First-principles data

| compound | space group | system | functional | remark | result | observed |
|---|---|---|---|---|---|---|
| PbZn3Se3Te | Pmm2 | - | PET-OMAD-S (machine-learned potential) | - | V/N 27.2 Å3/atom | - |
| double perovskite Sr2AlNbO6 | - | (111)-plane biaxial strain: +1.5% | hybrid DFT (HSE06) | - | lattice parameter a 7.828 Å; density 5.418 g/cc; average nearest-neighbor distance ⟨d_NN⟩ 2.098 Å; shortest O–neighbor distance in the first coordination shell 1.932 Å; distance from oxygen to the furthest atom in its first coordination sphere 1.982 Å; ε_zz (z normal to the (111) plane) -0.790 % | unstrained Sr2AlNbO6 (Fm-3m): a = 7.786 Å (experimental cell edge) |
| ordered Hg0.2Mg0.8Se0.4Te0.6 | R3m, #160 | - | MACE-MPA-0+D3(BJ) (machine-learned potential) | - | formation energy -0.80 eV atom⁻¹ | - |
| Pb2As2S3Po2 | P-3m1, #164 | - | DFT-LDA | without LO-TO splitting | highest-frequency Γ mode without LO–TO splitting 243 cm^-1 | - |
| AgNCO | Cmcm, #63 | - | DFT-LDA | - | V/N 13.3 Å3/atom | - |
| D1a WNi4 | - | - | MACE-MPA-0 (machine-learned potential) | - | formation energy -0.11 eV atom⁻¹ | - |
| C6H6O4 | P2_1, #4 | at a pressure of 2 GPa | HSE06+D3 | - | calculated E_g^dir 4.602 eV | - |
| Cs3K2AuP2 | R-3m, #166 | - | PET-OMat-S (machine-learned potential) | without LO-TO splitting | highest-frequency Γ mode without LO–TO splitting 280 cm^-1 | - |